With PBE, we obtain for NbTaO5 (Pmn21) (+0.75% biaxial strain in the (010) plane) a calculated min. direct gap of 2.739 eV.

Calculations on Mg7HgS6Se2 (Cm) with PBE yield a calculated min. direct gap of 1.861 eV.

Calculations on ordered Cd0.5Zn0.5Se (P3m1) with LDA yield a calculated min. direct gap of 0.501 eV. When Cd0.5Zn0.5Se (alloy, F-43m) is measured, the band gap is 2.1 eV (experimental value quoted from Adachi's 2009 compilation).

With PBE+D3(BJ), we obtain for HgCdCl2Br2 (P21/m) (+1.6% uniaxial strain along [010], other dimensions held) a calculated min. direct gap of 2.162 eV.

With HSE06@PBE, we obtain for α-quartz silica (-0.5% biaxial strain in the (0001) plane) a calculated min. direct gap of 8.118 eV. In the lab, unstrained SiO2 (P42/mnm) shows an optical gap of 8.75 eV (single crystal, 290 K, optical absorption threshold).

With PBE, we obtain for Zr2LaKO6 (I-42m) (+3% biaxial strain in the (100) plane) a calculated min. direct gap of 3.541 eV.

With r2SCAN, we obtain for cesium strontium chloride (CsSrCl3) (P1) a calculated min. direct gap of 5.854 eV.

With PBE0@PBE, we obtain for cubic perovskite cesium calcium fluoride a calculated min. direct gap of 10.06 eV.

With PBE, we obtain for NbTaY3La3O14 (P1) a calculated min. direct gap of 3.311 eV.

With HSEsol, we obtain for ordered Cd0.5Hg0.5I2 (P-4m2) a calculated min. direct gap of 2.306 eV.

With HSEsol, we obtain for copper(I) chloride (CuCl) (I41/amd) a calculated min. direct gap of 2.678 eV. Experiment gives CuCl (sphalerite, F-43m) a band gap of 3.4 eV (4.2 K, direct).

With PBEsol, we obtain for rutile SnO2 (P42/mnm) (at 4 GPa) a calculated min. direct gap of 1.125 eV. Measurements on SnO2 (tetragonal, P42/mnm) at ambient pressure find a band gap of 3.6 eV.